{"formula": "cubic Hf4IrRh3As4", "sg": "P-43m, cubic", "xc": "PET-OMat-S+D3(BJ) (machine-learned potential)", "polycrystalline shear modulus in the Voigt-Reuss-Hill approximation [GPa]": 59.72, "isotropic Young's modulus in the Voigt–Reuss–Hill (VRH) scheme [GPa]": 160.0, "highest zone-center phonon frequency of the computed cell [cm^-1]": 224.7, "excess enthalpy over a mechanical mixture of F-43m HfRhAs and F-43m HfIrAs [meV atom⁻¹]": -0.359, "ν_VRH": 0.339, "longitudinal wave speed c_L in a polycrystal [km s⁻¹]": 4.627}
{"formula": "(11-20) trigonal ordered Mg0.25Zn0.75Se0.75Te0.25 surface", "sg": "P3m1, trigonal", "case": "thickness t = 6.2 Å", "xc": "r2SCAN meta-GGA", "electron affinity (EA) [eV]": 3.23}
{"formula": "CuAl2AsSe2", "sg": "I-4m2", "case": "(100) surface, 5.9 Å film", "xc": "PBEsol+D3(BJ)", "workfunction [eV]": 4.68}
{"formula": "monoclinic SnTeS4", "sg": "C2/m, monoclinic", "case": "isolated sheet, 2 monolayers", "xc": "SG4", "average electron effective mass [m0]": 0.40}
{"formula": "orthorhombic TaPd2", "sg": "Immm, orthorhombic", "case": "In_Ta center, sublattice concentration 1/9", "xc": "GGA-PBEsol", "substitution energy E_sub [eV]": 0.64}
{"formula": "Bi2OS2", "sg": "Cmc21", "lab value": "Bi2OS2 (tetragonal layered, CeOBiS2 type, P4/nmm): band gap 0.99 eV (powder, diffuse reflectance)", "xc": "PBE0+SOC", "calculated widest band gap in the vicinity of the Fermi level [eV]": 1.881, "calculated energy of the lowest unoccupied state relative to the highest occupied state [eV]": 1.881}
{"formula": "tetragonal Hf4PdCu", "sg": "P4/mmm, tetragonal", "case": "neutral Pd_Cu center, pure-element reservoirs, 54-atom supercell", "xc": "GGA-PBEsol", "formation energy [eV]": -1.04}
{"formula": "tetragonal Zr5Ti2N7", "sg": "I4/mmm, tetragonal", "case": "Nb_Ti center, 25% Nb-doped", "xc": "r2SCAN+SOC", "density of states N(E) averaged over approximately E_F ± 0.4 eV [states/eV per atom]": 0.387}
{"formula": "tetragonal CoIn2", "sg": "I4/mcm, tetragonal", "xc": "MACE-MPA-0 (machine-learned potential)", "lowest optical-branch frequency at the BZ center (negative for an imaginary mode) [cm^-1]": 57.46}
{"formula": "monoclinic Ca2HgBr6", "sg": "C2/m, monoclinic", "xc": "HSE06+D3(BJ)", "calculated bandgap energy [eV]": 3.05}
{"formula": "(110) Heusler MnFe2Al surface", "sg": "Fm-3m, cubic", "case": "thickness t = 7.9 Å", "xc": "GGA-PBEsol", "remark": "not the ground state", "density of states N(E) averaged over approximately E_F ± 0.2 eV [states/eV per atom]": 1.290, "DOS spin polarization near E_F [%]": 12.26, "maximum local spin moment [Bohr magnetons]": 1.980}
{"formula": "tetragonal Tl2PtCl4Br2", "sg": "I4/mmm, tetragonal", "xc": "HISS", "calculated minimum direct energy gap [eV]": 3.165, "harmonic average of the effective mass of holes over crystal directions [m0]": 1.040}
{"formula": "cubic Mn5Cr3Co4Ge4", "sg": "P-43m, cubic", "xc": "r2SCAN meta-GGA", "density of states N(E) averaged over approximately E_F ± 0.4 eV [states/eV per atom]": 0.701, "DOS spin polarization near E_F [%]": -14.77, "maximum local spin moment [Bohr magnetons]": 3.301}
{"formula": "CrRh3", "sg": "Pm-3m", "case": "Cd substituting for Rh, 1 in 24", "xc": "PBEsol+DMFT", "maximum PM-phase persistent d-shell moment [Bohr magnetons]": 2.429, "maximum instantaneous local moment of a d shell [Bohr magnetons]": 3.076}
{"formula": "Ti3AgTe6", "sg": "R-3", "case": "(11-20) surface, 9.8 Å film", "xc": "GAM", "remark": "doubtful: it includes the strain energy of another functional's geometry", "surface energy [J m-2]": 0.11}
{"formula": "KLiNb2O6", "sg": "R3", "xc": "GGA-PBEsol", "harmonic average of the effective mass of holes over crystal directions [m0]": 3.173, "polycrystalline shear modulus in the Voigt-Reuss-Hill approximation [GPa]": 25.72, "isotropic Young's modulus in the Voigt–Reuss–Hill (VRH) scheme [GPa]": 66.29, "highest zone-center phonon frequency of the computed cell [cm^-1]": 774.3, "ν_VRH": 0.289, "longitudinal wave speed c_L in a polycrystal [km s⁻¹]": 4.880}
{"formula": "hexagonal LaC8", "sg": "P6/mmm, hexagonal", "xc": "MACE-MPA-0 (machine-learned potential)", "elastic constant C44 [GPa]": 15.49, "ν_VRH": 0.312}
{"formula": "(001) orthorhombic LaPt2Ge surface", "sg": "Pnma, orthorhombic", "case": "thickness t = 8.8 Å", "xc": "r2SCAN meta-GGA", "calculated bandgap energy [eV]": 0.00}
{"formula": "monoclinic ordered Mg0.375Zn0.625Se0.5Te0.5", "sg": "Pm, monoclinic", "case": "Cd_Zn center (site 1 of 5), sublattice concentration 1/10", "xc": "DFT-LDA", "remark": "doubtful: it includes the strain energy of another functional's geometry", "substitution energy E_sub [eV]": 0.14}
{"formula": "tetragonal SrMg6Sn2", "sg": "P4/mmm, tetragonal", "case": "neutral V_Sr center, 36-atom simulation cell", "xc": "r2SCAN meta-GGA", "density of states N(E) averaged over approximately E_F ± 0.4 eV [states/eV per atom]": 0.317}
{"formula": "Au2BrI", "case": "Zn substituting for Au in a sheet, 12.5% Zn", "xc": "GGA-PBEsol", "vertical distance between the top and bottom atoms [Å]": 4.564, "average bond length at the dopant site (6 nearest neighbors) [Å]": 2.648, "change in the in-plane area per atom [%]": 6.211}
{"formula": "Mg3PtGa3Ge2", "sg": "P-62m", "case": "As substituting for Ge, 25% As", "xc": "r2SCAN meta-GGA", "density of states N(E) averaged over approximately E_F ± 0.4 eV [states/eV per atom]": 0.166}
{"formula": "(110) cubic NaPbIrH6 surface", "sg": "F-43m, cubic", "case": "thickness t = 10.4 Å", "xc": "HSE06 hybrid DFT", "surface energy [J m-2]": 0.21}
{"formula": "Si6CGe5", "sg": "C222", "case": "neutral O interstitial, 24-atom cell, from the pure elements", "xc": "SevenNet-0+D3(BJ) (machine-learned potential)", "formation energy [eV]": -2.08}